monoclinic AgSbS2 (C2/c): calculated and measured properties

Band gap. Calculations give 2.27 eV with GW (G0W0@r²SCAN), 1.35 eV with DFT (PBE), 2.08 eV with DD-RSH-CAM with spin-orbit coupling, 1.74 eV with mBJ, 1.28 eV with PBEsol+D3(BJ), 2.03 eV with DD-r²SCANH with spin-orbit coupling, 1.08 eV with DFT (PBEsol), 1.35 eV with PBE+D3, 2.03 eV with HSE06 hybrid DFT, 1.60 eV with r2SCAN meta-GGA, 1.96 eV with HSE06 with spin-orbit coupling, 1.52 eV with r²SCAN+D4, 1.27 eV with PBEsol+D3 and 2.16 eV with HSE06@PBE. In the lab it is 1.7 eV (miargyrite).

Volume. Calculations give 24.68 Å³/atom with DFT (PBE), 24.72 Å³/atom with MACE-MPA-0 (machine-learned potential), 23.54 Å³/atom with the RPA on the volume (on r²SCAN's orbitals), 24.55 Å³/atom with PET-OMat-S (machine-learned potential), 22.13 Å³/atom with PET-OMAD-S (machine-learned potential), 22.15 Å³/atom with DFT (PBEsol), 23.44 Å³/atom with r²SCAN+D4, 24.27 Å³/atom with r2SCAN meta-GGA, 24.87 Å³/atom with HSE06 hybrid DFT and 23.22 Å³/atom with r²SCAN+rVV10. In the lab it is 23.17 Å³/atom (diffraction).

Density. Calculations give 4.9 g/cm³ with HSE06 hybrid DFT, 5.25 g/cm³ with r²SCAN+rVV10, 5.2 g/cm³ with r²SCAN+D4, 4.93 g/cm³ with DFT (PBE), 5.18 g/cm³ with derived from the RPA on the volume (on r²SCAN's orbitals) and 5.02 g/cm³ with r2SCAN meta-GGA. Measurements give 5.2 g/cm³ (miargyrite), 5.25 g/cm³ (miargyrite, specific gravity of mineral) and 5.36 g/cm³ (miargyrite).